DFT results

| compound | symmetry | case | functional | average volume per atom [Å³/atom] | measured |
|---|---|---|---|---|---|
| cubic Ag2 Ni1 Sn1 | F-43m | -0.5% [001] uniaxial strain | GGA-PBE | 17 | - |
| monoclinic Ge1 O4 Sn1 | P21/c | biaxially strained by -0.8% in the (001) plane | PET-MAD-S 1.6 (machine-learned potential) | 10 | - |
| trigonal Ir2 Si2 Zn1 | P-3m1 | biaxially strained by +1.5% in the (0001) plane | PET-MAD-S 1.6 (machine-learned potential) | 15 | - |
| orthorhombic Co1 O4 Si1 Zn1 | Imma | biaxially strained by -2% in the (100) plane | rigid-ion Morse (force field) | 10 | - |
| cubic Mn1 Pd2 Sb1 | Pm-3m | - | PET-OMat-S (machine-learned potential) | 17 | Mn1 Pd2 Sb1 (Fm-3m): volume 16.57 Å³/atom (diffraction) |
| monoclinic O8 Si3 Sn1 | C2/m | - | MACE-MPA-0+D3(BJ) (machine-learned potential) | 9 | - |
| TiSSe | P-3m1 | at 2 GPa | rev-vdW-DF2 | 19 | - |
| orthorhombic Si4 Ti1 Zr1 | Amm2 | biaxially strained by -0.5% in the (001) plane | PET-MAD-S 1.6 (machine-learned potential) | 15 | - |
| tetragonal Bi2 In1 Tl1 | P4/mmm | - | LDA | 29 | - |
| monoclinic Ge1 Ni4 Si3 | P21 | biaxially strained by -4.5% in the (001) plane | GGA-PBEsol | 12 | - |
| rhombohedral As1 Sb1 Se2 Te1 | R3m | - | optB88-vdW | 27 | - |
| rhombohedral Cd1 Hg1 S1 Se1 | R3m | -1% [0001] uniaxial strain | Stillinger-Weber (force field) | 26 | - |